First-principles data

Formula; Symmetry; System; Method; Remark; Result; expt.
CoNi4; R-3m; (10-11) face, 6.3 Å film; r2SCAN; -; surface energy 2.55 J/m²; -
skippenite (Bi2Se2Te); R-3m; lutetium substitutional on bismuth, 25% Lu; HSE06+D3; -; "theoretical widest gap near the Fermi level 1.573 eV; theoretical gap between filled and empty levels 1.573 eV"; undoped Bi2Se2Te (alloy, R-3m): band gap 0.25 eV (ARPES at 10-80 K)
Ta3W2Mo; -; (100) film, about 8 Å thick (on the ordered crystal's own axes), with Co for the outermost W; PBEsol; -; "density of states within about 0.2 eV of the Fermi level 0.991 states/eV per atom; spin polarisation near the Fermi level -6.74 %; largest spin moment on one atom 0.967 μB"; -
ordered Ga0.75Al0.25P0.5Sb0.5; R3m; -; SevenNet-0 (machine-learned potential); -; "shear modulus (Hill average) 16.86 GPa; Young's modulus (Hill average) 45.19 GPa; elastic constant C11 70.67 GPa; elastic constant C12 33.50 GPa; elastic constant C13 31.90 GPa; elastic constant C33 90.74 GPa"; -
W2MoS5Te; P3m1; -; HSE06+D3(BJ); -; "theoretical widest gap near the Fermi level 0.683 eV; theoretical gap between filled and empty levels 0.683 eV"; -
ordered Mg0.375Cd0.375Zn0.25O; Amm2; -; mBJ; -; "theoretical widest gap near the Fermi level 2.256 eV; theoretical gap between filled and empty levels 2.256 eV"; -
YScPt2; P21/m; silver substitutional on platinum (10-fold site), 1 in 16; optB86b-vdW; -; density of states within about 0.4 eV of the Fermi level 0.558 states/eV per atom; -
SnSbTe3; P21/m; -; r2SCAN+rVV10; -; density of states within about 0.2 eV of the Fermi level 0.445 states/eV per atom; -
Pd4SeS7; R3; -; MACE-MPA-0 (machine-learned potential); doubtful: the cell and its end members may not have kept one structure; energy of mixing from PdSe2 and PdS2 in the Pa-3 structure 11.10 meV/atom; -
cubic titanium disulphide; -; germanium substitutional on titanium, 1 in 16; rVV10; doubtful: it includes the strain energy of another functional's geometry; substitution energy 3.87 eV; -
ScNiAl; P-62m; (10-10) face, 11.8 Å film; MACE-MPA-0 (machine-learned potential); -; surface energy 1.57 J/m²; -
HfCoNiGa; F-43m; (110) face, 8.5 Å film; PBEsol; -; surface energy 1.91 J/m²; -
Sc4B7C; Cmmm; close pair; HSE06; doubtful: it includes the strain energy of another functional's geometry; interaction energy of the pair (negative for attraction) 0.672 eV; -
La3Pt3Ge; P-1; -; r2SCAN; -; volume 24.0 Å³ per atom; -
HfZrNb2Si2; I4mm; -; vdW-DF-cx; -; density of states within about 0.4 eV of the Fermi level 0.497 states/eV per atom; -
Bi2S2Se; Immm; (010) face, 11.1 Å film; HSE06; -; ionization energy 5.59 eV; -